First-principles data

compound; space group; case; theory; remark; result; lab value
SnSiN2O; Cc; -; r²SCAN; doubtful; hole mass (harmonic mean over directions) 3.433 m_e; -
GeSn4S2Te3; I4mm, no. 107; at p = 1 GPa; r²SCAN; -; volume 28.3 Å³ per atom; -
GaCuS2; R3m, no. 160; -; r²SCAN; -; volume 17.4 Å³ per atom; GaCuS2 (I-42d): volume 18.75 Å³/atom (diffraction)
Bi2Fe3Cr3; P-6m2, no. 187; -; MACE-MPA-0 (machine-learned potential); -; lowest optical phonon at the zone centre (negative if imaginary) 53.18 cm⁻¹; -
Sn3S5Se; P3m1, no. 156; [0001] axis strained uniaxially by +1.5%; PBE+D3(BJ); -; "lattice constant a 3.688 Å; lattice constant c 17.73 Å; density 4.734 g/cm³; mean distance to the nearest neighbour 2.599 Å; shortest distance from Se to its first shell of neighbours 2.684 Å; longest distance from Se to its first shell of neighbours 2.684 Å"; -
Al2CuNi; P3m1, no. 156; -; LDA; -; "density of states within about 0.2 eV of the Fermi level 0.423 states/eV per atom; mean Fermi velocity 5.549 10⁵ m/s"; -
SnSrSb; R3, no. 146; -; PBE+SOC; -; density of states within about 0.4 eV of the Fermi level 0.413 states/eV per atom; -
K2NF; P-6m2, no. 187; at p = 5 GPa; PBEsol; -; volume 17.1 Å³ per atom; -
CSi3; P3m1, no. 156; -; GFN1-xTB (tight binding); without LO-TO splitting; highest zone-center phonon 630 cm⁻¹; -
Hf8C3N3; C2/m, no. 12; -; LAK; doubtful: it includes the strain energy of another functional's geometry; formation energy -1.22 eV per atom; -
Zr2SrBaO6; Cmcm, no. 63; biaxial ε∥ = +1.6%, (001) plane; r²SCAN; -; "energy relative to the unstrained cell 6.971 meV/atom; mean in-plane stress, positive in tension 5.060 GPa"; -
Co2OS; P-6m2, no. 187; -; BLYP; without LO-TO splitting; highest zone-center phonon 372 cm⁻¹; -
Pd4GePb; P-6m2, no. 187; -; PBEsol; -; formation energy -0.28 eV per atom; -
spinel In2CdO4; -; -; MACE-MPA-0 (machine-learned potential); -; volume 14.5 Å³ per atom; volume 13.75 Å³/atom (diffraction)
AuAgPb3; C2; -; r²SCAN; -; mean distance from the Pb site to its first shell of neighbours 3.076 Å; -
CdF2; -; sheet; RPBE; -; calculated smallest direct gap 3.991 eV; -